NbTi2Hf2C2N3 (space group Imm2) was studied in GGA-PBEsol, where its volume equals 10.7 Å³/atom.

Within GGA-PBE, SnSiO4(010) (space group Cmmm) (film thickness 12.9 Å) (remark: doubtful: it includes the strain energy of another functional's geometry) is found to have a surface energy per unit area of 1.08 J/m².

AlGaScYN4 (space group P2/m) was studied in GGA-PBE (remark: doubtful: the cell and its end members may not have kept one structure), where its energy of mixing ΔE_mix (reference states: YSc2AlN4 and YGa2AlN4, both in space group P2/m) equals 46.00 meV/atom.

As measured, bulk SnZnP2 (I-42d) has a band gap of 1.69 eV (295 K, band-to-band photoluminescence). Within HSE06@PBE, chalcopyrite-type SnZnP2(110) (film thickness 4.0 Å) is found to have a computed direct gap Eg,dir of 2.213 eV.